Q: What does PET-OMAD-S (machine-learned potential) give for In4P3Sb (R3m)?
A: The arithmetic mean of the Voigt and Reuss shear moduli is 22.45 GPa, the Hill Young's modulus E$_{H}$ is 59.39 GPa, the C11 is 91.35 GPa, the C12 is 39.78 GPa, the C13 is 33.34 GPa and the C33 is 107.5 GPa.

Task: estimate the PET-OMAD-S (machine-learned potential) result for Zn$_{2}$BiNbN$_{4}$ (Pm).
Answer: arithmetic mean of the Voigt and Reuss shear moduli 53.96 GPa, Hill Young's modulus E$_{H}$ 142.3 GPa, Voigt-Reuss-Hill Poisson ratio ν$_{VRH}$ 0.319, longitudinal sound speed in the polycrystalline material 5.115 km/s, S-wave velocity of the polycrystalline material 2.637 km/s and Debye temperature (elastic) 373.2 K

Task: estimate the SevenNet-0+D3(BJ) (machine-learned potential) result for inverse perovskite LiBaH$_{3}$.
Answer: arithmetic mean of the Voigt and Reuss shear moduli 31.61 GPa, Hill Young's modulus E$_{H}$ 76.55 GPa, C11 81.87 GPa, C12 25.27 GPa, C44 34.02 GPa and Voigt-Reuss-Hill Poisson ratio ν$_{VRH}$ 0.211

Q: What does DFT-PBEsol give for W$_{2}$MoSi$_{6}$ (C222)?
A: The arithmetic mean of the Voigt and Reuss shear moduli is 158.9 GPa, the Hill Young's modulus E$_{H}$ is 387.6 GPa, the Voigt-Reuss-Hill Poisson ratio ν$_{VRH}$ is 0.220, the longitudinal sound speed in the polycrystalline material is 7.095 km/s, the S-wave velocity of the polycrystalline material is 4.253 km/s and the Debye temperature (elastic) is 591.6 K.

Q: What does EAM (force field) give for Mo$_{6}$Al$_{7}$ (R-3m) (remark: doubtful: it relaxed to a cell whose proportions differ from the given one's by over 8%)?
A: The arithmetic mean of the Voigt and Reuss shear moduli is 68.03 GPa, the Hill Young's modulus E$_{H}$ is 179.5 GPa, the C11 is 268.7 GPa, the C12 is 127.5 GPa, the C13 is 109.4 GPa and the C33 is 264.2 GPa.

Task: estimate the GFN1-xTB (tight binding) result for Sn3Si5 (Pm).
Answer: arithmetic mean of the Voigt and Reuss shear moduli 28.68 GPa, Hill Young's modulus E$_{H}$ 76.24 GPa, Voigt-Reuss-Hill Poisson ratio ν$_{VRH}$ 0.329, Vickers hardness H$_{V}$ from an empirical formula 4.331 GPa, longitudinal sound speed in the polycrystalline material 5.276 km/s and S-wave velocity of the polycrystalline material 2.663 km/s

When unstrained MgO (Fm-3m) is measured, the shear modulus is 131 GPa and the Young's modulus is 310 GPa (ceramic, 298 K).
Task: estimate the PET-OMat-S (machine-learned potential) result for wurtzite MgO (keeping the ZnO lattice).
Answer: arithmetic mean of the Voigt and Reuss shear moduli 55.14 GPa, Hill Young's modulus E$_{H}$ 141.1 GPa, C11 189.1 GPa, C12 77.71 GPa, C13 66.21 GPa and C33 166.6 GPa

Task: estimate the SevenNet-l3i5 (machine-learned potential) result for ScCu$_{2}$AlO$_{4}$ (P-3m1).
Answer: arithmetic mean of the Voigt and Reuss shear moduli 50.65 GPa, Hill Young's modulus E$_{H}$ 136.4 GPa, C11 199.5 GPa, C12 83.97 GPa, C13 98.12 GPa and C33 465.8 GPa

Q: What does MACE-MPA-0 (machine-learned potential) give for ordered Ta$_{5}$Ge$_{2.5}$Si$_{0.5}$ (Fmm2)?
A: The arithmetic mean of the Voigt and Reuss shear moduli is 114.1 GPa and the Hill Young's modulus E$_{H}$ is 296.7 GPa.

In experiments on unstrained AlN (P63mc), the shear modulus is 137 GPa (ceramic, 298 K), the C11 is 410 GPa, the C12 is 149 GPa and the C13 is 99 GPa. In experiments on unstrained AlN (hexagonal, P63mc), the Young's modulus is 310 GPa.
Q: What does DFT (LDA) give for wurtzite AlN (P6$_{3}$mc) (keeping the GaN lattice)?
A: The arithmetic mean of the Voigt and Reuss shear moduli is 120.5 GPa, the Hill Young's modulus E$_{H}$ is 286.9 GPa, the C11 is 336.9 GPa, the C12 is 88.21 GPa and the C13 is 53.82 GPa.

In experiments on Cu (Fm-3m), the shear modulus is 46 GPa (298 K, annealed), the Young's modulus is 120 GPa (hard drawn), the C11 is 168 GPa (single crystal, 300 K), the C12 is 121.4 GPa (cubic, single crystal, 298 K), the C44 is 75.4 GPa (fcc) and the Poisson's ratio is 0.35 (298 K).
Q: What does DFT (LDA) give for face-centered cubic Cu (remark: doubtful)?
A: The arithmetic mean of the Voigt and Reuss shear moduli is 65.04 GPa, the Hill Young's modulus E$_{H}$ is 175.8 GPa, the C11 is 242.6 GPa, the C12 is 175.6 GPa, the C44 is 101.2 GPa and the Voigt-Reuss-Hill Poisson ratio ν$_{VRH}$ is 0.352.

Q: What does PET-OMat-S (machine-learned potential) give for Sr$_{2}$HfPbO$_{6}$ (P4/mmm) (at p = 6 GPa)?
A: The arithmetic mean of the Voigt and Reuss shear moduli is 81.61 GPa, the Hill Young's modulus E$_{H}$ is 209.8 GPa, the C11 is 268.6 GPa, the C12 is 139.4 GPa, the C13 is 82.54 GPa and the C33 is 320.9 GPa.

Q: What does MACE-MPA-0 (machine-learned potential) give for LuNbO$_{4}$ (P2$_{1}$)?
A: The arithmetic mean of the Voigt and Reuss shear moduli is 79.91 GPa, the Hill Young's modulus E$_{H}$ is 208.7 GPa, the Voigt-Reuss-Hill Poisson ratio ν$_{VRH}$ is 0.306, the longitudinal sound speed in the polycrystalline material is 6.114 km/s, the S-wave velocity of the polycrystalline material is 3.232 km/s and the Debye temperature (elastic) is 469.7 K.

Task: estimate the DFT-r2SCAN result for AgVO$_{3}$ (Fd-3m).
Answer: arithmetic mean of the Voigt and Reuss shear moduli 49.96 GPa, Hill Young's modulus E$_{H}$ 136.0 GPa, C11 207.0 GPa, C12 141.8 GPa and C44 66.53 GPa

Q: What does PET-OMat-S (machine-learned potential) give for ordered Ta$_{0.5}$Nb$_{0.5}$C (P-6m2)?
A: The arithmetic mean of the Voigt and Reuss shear moduli is 188.3 GPa, the Hill Young's modulus E$_{H}$ is 463.8 GPa, the C11 is 523.0 GPa, the C12 is 135.9 GPa, the C13 is 171.5 GPa and the C33 is 601.1 GPa.

Q: What does EAM (force field) give for CoFe (Pm-3m)?
A: The arithmetic mean of the Voigt and Reuss shear moduli is 68.36 GPa, the Hill Young's modulus E$_{H}$ is 182.9 GPa, the relative energy vs. the P-6m2 polymorph is -26.84 meV/atom, the Voigt-Reuss-Hill Poisson ratio ν$_{VRH}$ is 0.338, the longitudinal sound speed in the polycrystalline material is 5.771 km/s and the S-wave velocity of the polycrystalline material is 2.856 km/s.

Q: What does DFT-r2SCAN give for ordered Al$_{0.75}$In$_{0.25}$N (Pm-3m)?
A: The arithmetic mean of the Voigt and Reuss shear moduli is 176.9 GPa, the Hill Young's modulus E$_{H}$ is 427.7 GPa, the C11 is 391.5 GPa, the C12 is 172.0 GPa and the C44 is 243.6 GPa.

Task: estimate the PET-OMat-S (machine-learned potential) result for MoWAl (I4mm).
Answer: arithmetic mean of the Voigt and Reuss shear moduli 80.10 GPa, Hill Young's modulus E$_{H}$ 210.8 GPa, C11 279.6 GPa, C12 155.7 GPa, C13 149.5 GPa and C33 251.0 GPa

Task: estimate the SevenNet-l3i5 (machine-learned potential) result for Sc2SnO5 (Pnma).
Answer: arithmetic mean of the Voigt and Reuss shear moduli 31.07 GPa and Hill Young's modulus E$_{H}$ 82.85 GPa

Q: What does PET-OMat-S (machine-learned potential) give for WNbCo$_{6}$ (P4/mmm)?
A: The arithmetic mean of the Voigt and Reuss shear moduli is 122.6 GPa, the Hill Young's modulus E$_{H}$ is 311.1 GPa, the C11 is 333.3 GPa, the C12 is 168.9 GPa, the C13 is 168.8 GPa and the C33 is 333.7 GPa.

Q: What does PET-OMAD-S+D3(BJ) (machine-learned potential) give for ordered AlSe$_{0.75}$S$_{0.25}$ (P3m1)?
A: The arithmetic mean of the Voigt and Reuss shear moduli is 12.96 GPa, the Hill Young's modulus E$_{H}$ is 34.94 GPa, the C11 is 91.82 GPa, the C12 is 31.39 GPa, the C13 is 16.92 GPa and the C33 is 50.17 GPa.

Task: estimate the SevenNet-0+D3(BJ) (machine-learned potential) result for ordered BeSn$_{0.5}$Si$_{0.5}$N$_{2}$ (Ama2).
Answer: arithmetic mean of the Voigt and Reuss shear moduli 108.9 GPa, Hill Young's modulus E$_{H}$ 274.9 GPa, highest Γ-point phonon frequency of the simulation cell 787.4 cm^-1 and total energy with respect to the I-4-ordered phase 61.77 meV/atom

Task: estimate the SevenNet-l3i5+D3(BJ) (machine-learned potential) result for Na$_{2}$SbNbO$_{6}$ (R-3).
Answer: arithmetic mean of the Voigt and Reuss shear moduli 59.82 GPa, Hill Young's modulus E$_{H}$ 157.8 GPa, Voigt-Reuss-Hill Poisson ratio ν$_{VRH}$ 0.319, longitudinal sound speed in the polycrystalline material 6.713 km/s, S-wave velocity of the polycrystalline material 3.463 km/s and Debye temperature (elastic) 506.0 K

Task: estimate the PET-MAD-S 1.6 (machine-learned potential) result for YInN$_{2}$ (P4/mmm) (keeping the YScN$_{2}$ lattice).
Answer: arithmetic mean of the Voigt and Reuss shear moduli 120.5 GPa, Hill Young's modulus E$_{H}$ 301.2 GPa, C11 372.2 GPa, C12 116.9 GPa, C13 111.2 GPa and C33 378.5 GPa

Q: What does MACE-MPA-0+D3(BJ) (machine-learned potential) give for zinc-blende MgSe?
A: The arithmetic mean of the Voigt and Reuss shear moduli is 17.67 GPa, the Hill Young's modulus E$_{H}$ is 47.68 GPa, the C11 is 65.64 GPa, the C12 is 46.08 GPa, the C44 is 26.25 GPa and the Voigt-Reuss-Hill Poisson ratio ν$_{VRH}$ is 0.349.

Q: What does MACE-MPA-0 (machine-learned potential) give for MnFeNi$_{2}$ (Pmmm)?
A: The arithmetic mean of the Voigt and Reuss shear moduli is 89.03 GPa, the Hill Young's modulus E$_{H}$ is 223.8 GPa, the Voigt-Reuss-Hill Poisson ratio ν$_{VRH}$ is 0.257, the longitudinal sound speed in the polycrystalline material is 5.764 km/s, the S-wave velocity of the polycrystalline material is 3.298 km/s and the Debye temperature (elastic) is 482.3 K.

Q: What does SevenNet-0 (machine-learned potential) give for MgCd5S3Se3 (P3m1)?
A: The arithmetic mean of the Voigt and Reuss shear moduli is 14.68 GPa, the Hill Young's modulus E$_{H}$ is 39.94 GPa, the C11 is 67.39 GPa, the C12 is 39.74 GPa, the C13 is 34.13 GPa and the C33 is 76.83 GPa.

Task: estimate the PET-OMAD-S (machine-learned potential) result for Al$_{2}$NAs (P-4m2).
Answer: arithmetic mean of the Voigt and Reuss shear moduli 54.40 GPa, Hill Young's modulus E$_{H}$ 140.7 GPa, C11 188.3 GPa, C12 61.47 GPa, C13 88.92 GPa and C33 165.8 GPa

Task: estimate the DFT-PBE result for ordered In$_{0.5}$Ga$_{0.5}$Sb (P3m1) (remark: doubtful).
Answer: arithmetic mean of the Voigt and Reuss shear moduli 22.50 GPa, Hill Young's modulus E$_{H}$ 56.73 GPa, C11 71.23 GPa, C12 25.99 GPa, C13 18.70 GPa and C33 86.32 GPa

Task: estimate the PET-MAD-S 1.6 (machine-learned potential) result for ordered MgS$_{0.4}$Se$_{0.4}$Te$_{0.2}$ (I4mm).
Answer: arithmetic mean of the Voigt and Reuss shear moduli 37.69 GPa, Hill Young's modulus E$_{H}$ 92.33 GPa, C11 122.6 GPa, C12 28.16 GPa, C13 34.33 GPa and C33 74.85 GPa

Task: estimate the DFT-PBEsol result for InAlSb2 (P-4m2).
Answer: arithmetic mean of the Voigt and Reuss shear moduli 24.55 GPa, Hill Young's modulus E$_{H}$ 62.98 GPa, C11 86.38 GPa, C12 22.41 GPa and C13 37.08 GPa

Q: What does PET-OMat-S (machine-learned potential) give for NaBiSe$_{2}$ (Imma)?
A: The arithmetic mean of the Voigt and Reuss shear moduli is 21.49 GPa, the Hill Young's modulus E$_{H}$ is 53.50 GPa, the highest Γ-point phonon frequency of the simulation cell is 171.2 cm^-1, the total energy with respect to the R-3m-ordered phase is 61.65 meV/atom, the Voigt-Reuss-Hill Poisson ratio ν$_{VRH}$ is 0.245 and the longitudinal sound speed in the polycrystalline material is 3.255 km/s.